WPt in #129 | rSCAN | calculated bandgap energy 0.0 eV
AgRhTe2 in R-3m | GGA-PBEsol | mass density 7.259 g/cm3 | mean nearest-neighbour distance 2.632 Å | lattice constant a 3.948 Å | c 23.68 Å | mean distance between the silver site and the 2 closest atoms 2.632 Å
Ag2HgGeS3Te in #8, (001) biaxial strain, ε = +1.5% | HSE06 hybrid DFT | calculated smallest direct gap 0.878 eV | strain energy 1.788 meV atom⁻¹ | average in-plane normal stress (+ tensile, − compressive) 0.726 GPa
RbCuSe in #194 | GGA-PBEsol | V/N 25 Å³ per atom
K2PdSe2 in #36 | MS-B86bl (remark: doubtful) | reciprocal of the direction-averaged inverse hole effective mass 1.539 m_0
Ca2AlGeP in #11 | r2SCAN0 | calculated bandgap energy 1.3 eV
ZrTiGe2Sb2 in #99 | GGA-PBEsol | lowest optical-branch frequency at the BZ center (negative for an imaginary mode) 100.4 cm⁻¹ | e-ph resistivity at room temperature (I ∥ ab) 16.69 μΩ·cm | phonon resistivity ρph parallel to c at room temperature 65.58 μΩ·cm | electron-phonon coupling strength λ 0.300 | mean free path of electrons at room temperature 8.952 nm
Li4MgN2 in #166 | DFT-LDA | calculated smallest direct gap 0.378 eV
chalcopyrite magnesium silicon arsenide in #122, (100) biaxial strain, ε = -0.8% | GGA-PBEsol | V/N 23 Å³ per atom
GaAl5As6 in #21 | GGA-PBEsol | bulk modulus K 72 GPa
Ta2Al3 in #12, at the lattice parameters of V2Al3 | HSE06 hybrid DFT | density of states within about 0.2 eV of the Fermi energy 0.278 states/eV per atom
LaScO2S in P4mm | WC | E_form -3.2 eV atom⁻¹
ZrCr2SiC4 in P3m1, on the lattice of TiCr2SiC4 | MACE-MPA-0 (machine-learned potential) | lowest optical-branch frequency at the BZ center (negative for an imaginary mode) 61.99 cm⁻¹
In4BAs3Sb2 in R3m | r2SCAN meta-GGA | mass density 5.515 g/cm3 | mean nearest-neighbour distance 2.538 Å | lattice constant a 4.298 Å | c 52.98 Å | mean distance between the indium site and the 4 closest atoms 2.701 Å
NaZrPO5 in C2/c | HSE06 hybrid DFT | calculated bandgap energy 5.9 eV
NiGaO3 in #194, (11-20) biaxial strain, ε = -0.5% | HSEsol | total magnetic moment per atom 0.2 μ_B/atom
Ag2CuTaTe4 in P-42m | GGA-PBEsol | E_form -0.2 eV atom⁻¹
antimonselite (antimony triselenide) | rVV10 | lowest optical-branch frequency at the BZ center (negative for an imaginary mode) 12.28 cm⁻¹
Pb4SnSe2Te3 in R3m | HSE06 hybrid DFT | V/N 32 Å³ per atom
CsInSe in Cmcm | GGA-PBEsol | mass density 5.116 g/cm3 | mean nearest-neighbour distance 3.017 Å | lattice constant a 4.131 Å | lattice parameter b 18.80 Å | c 5.461 Å | mean distance between the cesium site and the 14 closest atoms 3.961 Å
AlN in F-43m | r2SCAN+D4 | static εr 8; vs experimental value: AlN (F-43m): static permittivity = 8.07 (film, from the ellipsometric dielectric function)
WMo in #65 | PET-OMAD-S (machine-learned potential) | V/N 16 Å³ per atom
HfNb3Ta4Ge4 in Amm2 | MACE-MPA-0 (machine-learned potential) | V/N 18 Å³ per atom
SrKTlO2 in #12 | r2SCAN+D3(BJ) | bulk modulus K 40 GPa